Calculated properties

Formula, Space group, System, measured, Functional, Remark, Result
cubic Fe2Pd, Fd-3m, -, -, DFT-PBEsol, -, bulk modulus K 199 GPa
trigonal Rb4SeSO6, P3m1, -, -, r2SCAN+D3(BJ), -, average high-frequency dielectric constant 2.518; mean long-wavelength refractive index 1.587; extraordinary minus ordinary refractive index -0.040
tetragonal Ba4Sb2O, I4mm, -, Ba4Sb2O (I4/mmm): volume = 33.55 Å³/atom (diffraction), SG4, -, volume 35 Å³ per atom
tetragonal BaLiIn3, I-4m2, keeping the BaZnIn3 lattice, -, OFR2, -, density of states within about 0.2 eV of the Fermi energy 0.429 states/eV per atom
cubic WMoNiAl, F-43m, -, -, DFT (r2SCAN), "doubtful: a missing or small moment may come from starting with too little spin, or none", E_form 0.0 eV/atom
monoclinic AgHTe, P21/m, -, -, hybrid DFT (HSE06), doubtful: it relaxed to a cell whose proportions differ from the given one's by over 8%, volume 25 Å³ per atom
Sc2S2Te, Immm, -, -, M11-L, -, CBM effective mass 1.00 mₑ
orthorhombic Ga2BiAsO8, Cmmm, -, -, DFT (r2SCAN), -, volume 11 Å³ per atom
trigonal Mo3TiV2C6, P3m1, -, -, r2SCAN+SOC, -, volume 10 Å³ per atom
LuAlTa2O8, Imm2, -, -, DFT-PBEsol, -, Debye temperature from elastic constants 498.2 K
trigonal Ga5AlPAs5, P3m1, -, -, hybrid DFT (HSE06), doubtful: it includes the strain energy of another functional's geometry, E_form -0.5 eV/atom
Ti4MgC2P, P-6m2, -, -, DFT-PBEsol, -, resistivity ρ at 300 K 30 μΩ cm